Calculated properties

- tetragonal CuCd2GaTe4 in I-42m: r2SCAN+rVV10 lattice contribution to the thermal conductivity along a at 300 K (Boltzmann transport, r2SCAN functional) 4.53 W/m·K, lattice contribution to the thermal conductivity along b at 300 K (Boltzmann transport, r2SCAN meta-GGA) 4.53 W/m·K, lattice thermal conductivity along [001] at 300 K obtained by solving the BTE with r2SCAN force constants 3.80 W/m·K, phonon mean free path at 50% cumulative lattice thermal conductivity at 300 K (BTE, r2SCAN) 94.3 nm, isotopically pure average lattice thermal conductivity at 300 K (r2SCAN, BTE) 4.34 W/m·K, 4ph share of heat-carrying phonon scattering at T = 300 K in vdW-corrected r2SCAN 19 %
- rhombohedral Al6IrO12 in R-3: r2SCAN meta-GGA (remark: without scattering by spins) lattice contribution to the thermal conductivity along a at 300 K (Boltzmann transport, r2SCAN functional) 8.90 W/m·K, lattice contribution to the thermal conductivity along b at 300 K (Boltzmann transport, r2SCAN meta-GGA) 8.90 W/m·K, lattice thermal conductivity along [001] at 300 K obtained by solving the BTE with r2SCAN force constants 9.89 W/m·K, isotopically pure average lattice thermal conductivity at 300 K (r2SCAN, BTE) 9.24 W/m·K, lattice thermal conductivity along the most conductive direction at 300 K (BTE, r2SCAN) 9.89 W/m·K
- hexagonal YAuS2 in P63/mmc: r2SCAN meta-GGA lattice contribution to the thermal conductivity along a at 300 K (Boltzmann transport, r2SCAN functional) 3.95 W/m·K, lattice contribution to the thermal conductivity along b at 300 K (Boltzmann transport, r2SCAN meta-GGA) 3.95 W/m·K, lattice thermal conductivity along [001] at 300 K obtained by solving the BTE with r2SCAN force constants 4.87 W/m·K, phonon mean free path at 50% cumulative lattice thermal conductivity at 300 K (BTE, r2SCAN) 33.8 nm, isotopically pure average lattice thermal conductivity at 300 K (r2SCAN, BTE) 4.27 W/m·K, four-phonon scattering fraction for heat-carrying modes at 300 K from the Boltzmann transport equation with r2SCAN 15.2 %
- monoclinic BaGa4O7 in C2/c: r2SCAN meta-GGA lattice contribution to the thermal conductivity along a at 300 K (Boltzmann transport, r2SCAN functional) 3.99 W/m·K, lattice contribution to the thermal conductivity along b at 300 K (Boltzmann transport, r2SCAN meta-GGA) 3.70 W/m·K, lattice thermal conductivity along [001] at 300 K obtained by solving the BTE with r2SCAN force constants 6.09 W/m·K, phonon mean free path at 50% cumulative lattice thermal conductivity at 300 K (BTE, r2SCAN) 54.9 nm, isotopically pure average lattice thermal conductivity at 300 K (r2SCAN, BTE) 4.64 W/m·K, four-phonon scattering fraction for heat-carrying modes at 300 K from the Boltzmann transport equation with r2SCAN 12.3 %
- orthorhombic Sr3TaAs3O in Pnma: r2SCAN meta-GGA lattice contribution to the thermal conductivity along a at 300 K (Boltzmann transport, r2SCAN functional) 4.07 W/m·K, lattice contribution to the thermal conductivity along b at 300 K (Boltzmann transport, r2SCAN meta-GGA) 3.47 W/m·K, lattice thermal conductivity along [001] at 300 K obtained by solving the BTE with r2SCAN force constants 1.88 W/m·K, phonon mean free path at 50% cumulative lattice thermal conductivity at 300 K (BTE, r2SCAN) 32.5 nm, isotopically pure average lattice thermal conductivity at 300 K (r2SCAN, BTE) 3.17 W/m·K, four-phonon scattering fraction for heat-carrying modes at 300 K from the Boltzmann transport equation with r2SCAN 6.7 %
- monoclinic Cu2CdSiTe2Se2 in C2: r2SCAN+rVV10 lattice contribution to the thermal conductivity along a at 300 K (Boltzmann transport, r2SCAN functional) 3.20 W/m·K, lattice contribution to the thermal conductivity along b at 300 K (Boltzmann transport, r2SCAN meta-GGA) 3.78 W/m·K, lattice thermal conductivity along [001] at 300 K obtained by solving the BTE with r2SCAN force constants 3.71 W/m·K, phonon mean free path at 50% cumulative lattice thermal conductivity at 300 K (BTE, r2SCAN) 133.6 nm, isotopically pure average lattice thermal conductivity at 300 K (r2SCAN, BTE) 3.52 W/m·K, four-phonon scattering fraction for heat-carrying modes at 300 K from the Boltzmann transport equation with r2SCAN 16.6 %
- tetragonal Ag3CuIn4Te8 in P-4: r2SCAN+rVV10 lattice contribution to the thermal conductivity along a at 300 K (Boltzmann transport, r2SCAN functional) 1.75 W/m·K, lattice contribution to the thermal conductivity along b at 300 K (Boltzmann transport, r2SCAN meta-GGA) 1.75 W/m·K, lattice thermal conductivity along [001] at 300 K obtained by solving the BTE with r2SCAN force constants 1.49 W/m·K, phonon mean free path at 50% cumulative lattice thermal conductivity at 300 K (BTE, r2SCAN) 86.1 nm, isotopically pure average lattice thermal conductivity at 300 K (r2SCAN, BTE) 1.67 W/m·K, four-phonon scattering fraction for heat-carrying modes at 300 K from the Boltzmann transport equation with r2SCAN 25.8 %
- kesterite Cu2ZnGeS4: r2SCAN meta-GGA lattice contribution to the thermal conductivity along a at 300 K (Boltzmann transport, r2SCAN functional) 8.29 W/m·K, lattice contribution to the thermal conductivity along b at 300 K (Boltzmann transport, r2SCAN meta-GGA) 8.29 W/m·K, lattice thermal conductivity along [001] at 300 K obtained by solving the BTE with r2SCAN force constants 8.15 W/m·K, phonon mean free path at 50% cumulative lattice thermal conductivity at 300 K (BTE, r2SCAN) 155.0 nm, isotopically pure average lattice thermal conductivity at 300 K (r2SCAN, BTE) 8.32 W/m·K, four-phonon scattering fraction for heat-carrying modes at 300 K from the Boltzmann transport equation with r2SCAN 13.0 %
- monoclinic Sr3Ta2O8 in C2/c: r2SCAN meta-GGA lattice contribution to the thermal conductivity along a at 300 K (Boltzmann transport, r2SCAN functional) 3.96 W/m·K, lattice contribution to the thermal conductivity along b at 300 K (Boltzmann transport, r2SCAN meta-GGA) 3.58 W/m·K, lattice thermal conductivity along [001] at 300 K obtained by solving the BTE with r2SCAN force constants 4.45 W/m·K, phonon mean free path at 50% cumulative lattice thermal conductivity at 300 K (BTE, r2SCAN) 55.4 nm, isotopically pure average lattice thermal conductivity at 300 K (r2SCAN, BTE) 3.99 W/m·K, four-phonon scattering fraction for heat-carrying modes at 300 K from the Boltzmann transport equation with r2SCAN 4.2 %
- monoclinic Ba3Si2As4 in C2/c: r2SCAN meta-GGA lattice contribution to the thermal conductivity along a at 300 K (Boltzmann transport, r2SCAN functional) 1.19 W/m·K, lattice contribution to the thermal conductivity along b at 300 K (Boltzmann transport, r2SCAN meta-GGA) 0.97 W/m·K, lattice thermal conductivity along [001] at 300 K obtained by solving the BTE with r2SCAN force constants 1.08 W/m·K, phonon mean free path at 50% cumulative lattice thermal conductivity at 300 K (BTE, r2SCAN) 19.8 nm, isotopically pure average lattice thermal conductivity at 300 K (r2SCAN, BTE) 1.15 W/m·K, four-phonon scattering fraction for heat-carrying modes at 300 K from the Boltzmann transport equation with r2SCAN 13.0 %
- monoclinic Lu2O3 in C2/m: r2SCAN meta-GGA lattice contribution to the thermal conductivity along a at 300 K (Boltzmann transport, r2SCAN functional) 4.39 W/m·K, lattice contribution to the thermal conductivity along b at 300 K (Boltzmann transport, r2SCAN meta-GGA) 6.14 W/m·K, lattice thermal conductivity along [001] at 300 K obtained by solving the BTE with r2SCAN force constants 4.41 W/m·K, phonon mean free path at 50% cumulative lattice thermal conductivity at 300 K (BTE, r2SCAN) 33.2 nm, isotopically pure average lattice thermal conductivity at 300 K (r2SCAN, BTE) 4.99 W/m·K, four-phonon scattering fraction for heat-carrying modes at 300 K from the Boltzmann transport equation with r2SCAN 10.5 % [experiment: Lu2O3 (Ia-3): thermal conductivity 12.2 W/(m K) (295 K); Lu2O3 (bixbyite, Ia-3): thermal conductivity 12.5 W/(m K) (303 K, undoped)]
- wolframite InNbO4: r2SCAN meta-GGA lattice contribution to the thermal conductivity along a at 300 K (Boltzmann transport, r2SCAN functional) 10.19 W/m·K, lattice contribution to the thermal conductivity along b at 300 K (Boltzmann transport, r2SCAN meta-GGA) 6.86 W/m·K, lattice thermal conductivity along [001] at 300 K obtained by solving the BTE with r2SCAN force constants 12.27 W/m·K, phonon mean free path at 50% cumulative lattice thermal conductivity at 300 K (BTE, r2SCAN) 38.0 nm, isotopically pure average lattice thermal conductivity at 300 K (r2SCAN, BTE) 9.78 W/m·K, four-phonon scattering fraction for heat-carrying modes at 300 K from the Boltzmann transport equation with r2SCAN 4.0 %